Simulation summary

* nickel monosilicide, (001)-oriented film, ≈8 Å thick, Ni → Co substitution at the outermost Ni sites: DFT-PBE work function 4.36 eV
* CdHfRe2Fe2 in Pm: DFT-r2SCAN (remark: doubtful: it includes the strain energy of another functional's geometry) formation energy from the elements 0.08 eV atom⁻¹
* Mg3ZnSeS3 in Cm: DFT-PBE V/N 23.2 Å³/atom
* ordered Hf0.5Zr0.5Si, (100)-oriented film, ca. 11 Å thick, in the ordered crystal's own setting, outermost Zr sites occupied by Sc: DFT-r2SCAN work function 3.55 eV
* nevskite (bismuth monoselenide), neutral Se_Bi defect (site 3 of 3), periodic cell with 36 atoms: DFT (LDA) (remark: doubtful) total spin magnetic moment of the cell 0.016 μ_B, maximum atom-resolved spin moment 0.001 μ_B
* ordered Ga0.2Al0.8Sb in R3m, Zn_Al defect (site 4 of 4), 1 out of 16: DFT-PBE lattice parameter a 4.397 Å, c-axis lattice parameter 53.99 Å, average nearest-neighbor distance at the 4-coordinate dopant site 2.660 Å, volume change per atom -0.274 %
* ordered Ta0.5Nb0.5 in Pm-3m: MACE-MPA-0 (machine-learned potential) incompressibility 174 GPa
* hafnium silicon selenide in P4/nmm, neutral Vac_Si defect, 24-atom supercell, referenced to the pure elements: optB88-vdW (remark: doubtful: it includes the strain energy of another functional's geometry) formation energy E_f 2.06 eV
* CdSiN2 in R3m, (11-20) surface, 4.8 Å film: DFT-PBE surface energy γ 0.66 J m⁻²
* cubic boron arsenide (1 1 0) in F-43m, slab thickness = 6.7 Å: HSE06@PBE electron affinity 4.42 eV
* cristobalite-type germania in P4_12_12: DFT-PBEsol (remark: doubtful: it includes the strain energy of another functional's geometry) formation energy from the elements -1.69 eV atom⁻¹ [experiment: GeO2 (amorphous): formation enthalpy = -128.3 kcal/mol (298 K, glass)]
* ordered Sn0.25Si0.25Ge0.5 (11-20) in R3m, 6.2 Å slab, dangling bonds saturated with H: optB88-vdW electron affinity 3.24 eV
* demicheleite-(I) (bismuth sulfoiodide) in Pnma, neutral Bi_S defect, periodic cell with 24 atoms: DFT (LDA) (remark: doubtful) total spin magnetic moment of the cell 0.318 μ_B, maximum atom-resolved spin moment 0.069 μ_B
* ordered Ta0.5Nb0.5N (11-20) in P-6m2, slab thickness = 7.3 Å: DFT-r2SCAN electronic density of states near the Fermi level (within about 0.2 eV) 0.457 states/eV per atom
* Cs2CdHgCl6 in Fm-3m: PW91 (remark: doubtful: it includes the strain energy of another functional's geometry) enthalpy of mixing ΔH_mix from the Pm-3m end members CsCdCl3 and CsHgCl3 4.195 meV/atom
* In5NP2As2 (11-20) in R3m, slab thickness = 4.2 Å: DFT-PBE surface energy γ 0.31 J m⁻²
* silver sulphide (1 0 0) in P4_32_12, slab thickness = 8.9 Å: DFT (LDA) calculated minimum direct energy gap 0.836 eV [experiment: bulk Ag2S (P21/c): band gap = 1.0 eV (diffuse reflectance spectroscopy)]
* PAsO4 in Pnma, 2D form, layer count 2: r2SCAN+D3(BJ) cleavage energy 1.02 J m⁻²
* Li4Mg in C2/m: SevenNet-0 (machine-learned potential) softest optical mode frequency at q = 0 (negative if unstable) 107.8 1/cm
* Ti2Mo2CN in I-4m2: DFT-PBE softest optical mode frequency at q = 0 (negative if unstable) 124.3 1/cm
* Pt2GeSi in Pmma, neutral Pt vacancy (next to 2 Ge and 4 Si), 32-atom cell, from the pure elements: DFT-PBEsol formation energy E_f 2.05 eV
* TlTaS3 (0 1 0) in Pnma, slab thickness = 7.1 Å: DFT-PBE ionization energy 5.99 eV
* K3BaSe2Cl in P4/mmm, S_Cl defect, 1 out of 4: DFT-r2SCAN substitutional energy 2.38 eV
* Pb2SnSe3 in P-3m1: DFT (LDA) calculated E_LUMO − E_HOMO 0.029 eV